Simulation summary

HSE06 with independent particles, at long wavelengths gives rutile-type manganese difluoride (wavelength: 193) a long-wave refractive index by independent particles on HSE06's bands of 1.48 and a long-wave birefringence by independent particles on HSE06's bands of 0.020. Experimentally, it has a refractive index of 1.4 (single crystal, at 6000 nm) and a size of the birefringence of 0.029 (at 632 nm). PBEsol predicts that Ca1 Ga1 Ge1 in P63/mmc (wavelength: 555, thickness: 200) has a least plasma energy over polarisations of 2.25 eV, a ratio of the second-greatest to the greatest of the three principal plasma energies of 1, a reflectance at 555 nm of 56 %, a plasmonic quality −ε1/ε2 at 555 nm of 0.00, a lightness L* of 79 and a redness a* of 0.00. r²SCAN, with independent particles gives C15 HfW2 in Fd-3m a film's extinction coefficient k at 193 nm of 2.40, a film's refractive index n at 193 nm of 2.28 and a thickness for an optical density of 3 at 193 nm of 43 nm. r²SCAN+rVV10 predicts that Li1 Te6 Zr3 in P-31m has a volume of 28.8 Å³/atom.